Compound  Symmetry  lab value  Functional  Remark  Result
hexagonal AlTiZr  P6<sub>3</sub>/mmc  -  r²SCAN  -  bulk modulus B 113 GPa
T2-V<sub>5</sub>SiB<sub>2</sub>  -  -  r²SCAN  -  ρ<sub>calc</sub> 5.71 g/cc; formation energy ΔE<sub>cp</sub> relative to the most competing phases -41 meV/atom; cohesive energy E<sub>c</sub> 5.81 eV atom⁻¹; DOS at the Fermi level 0.42 per eV per atom
rhombohedral YLiS<sub>2</sub>  R-3m  -  r2SCAN+rVV10  -  net spin moment 0.0 Bohr magnetons per atom
monoclinic NbTaO<sub>4</sub>  C2/m  -  HSE  -  calculated direct gap E<sub>g</sub>^dir 0.71 eV
trigonal Bi<sub>2</sub>TbLi<sub>3</sub>  P-3m1  volume 22.48 Å³/atom (200 K, diffraction)  r²SCAN  -  volume per atom 23 Å^3/atom
trigonal Al<sub>2</sub>Fe<sub>3</sub>Ge  P-3m1  -  r²SCAN  -  maximum magnetic moment on an individual atom 1.97 Bohr magnetons; saturation magnetisation μ_0M_s 0.00 T; spin polarization ratio at the Fermi energy (absolute value) 0.00 %
(110) cubic Na<sub>3</sub>OCl surface  Pm-3m  -  r²SCAN  -  surface energy per unit area 0.6 J m⁻²
orthorhombic Na<sub>2</sub>SiO<sub>3</sub>  Cmc2<sub>1</sub>  -  r²SCAN  -  shear elastic modulus 38 GPa; Young's modulus of elasticity 95 GPa
(21-30) 2H-AlAgO<sub>2</sub> surface  -  -  r2SCAN+rVV10  -  surface energy per unit area 1.5 J m⁻²
monoclinic Ta<sub>2</sub>Ho<sub>2</sub>C<sub>3</sub>  C2/m  -  PBEsol+DMFT at 600 K with a fixed double counting, paramagnetic  4f levels left out; 4f moments left out  band gap of the paramagnetic state from DMFT 0.0 eV; m*/m<sub>band</sub> (DMFT) 1.03; Sommerfeld constant per formula unit calculated within DMFT 8.8 mJ/(mol K²); instantaneous local moment from dynamical mean-field theory 1.617 Bohr magnetons; DMFT persistent local moment 0.01 Bohr magnetons
triclinic BaSiTe<sub>3</sub>  P-1  -  r2SCAN+rVV10  -  E<sub>form</sub> -0.9 eV atom⁻¹
orthorhombic IrY<sub>3</sub>O  Cmcm  -  r²SCAN  -  shear elastic modulus 40.9 GPa; Young's modulus of elasticity 108 GPa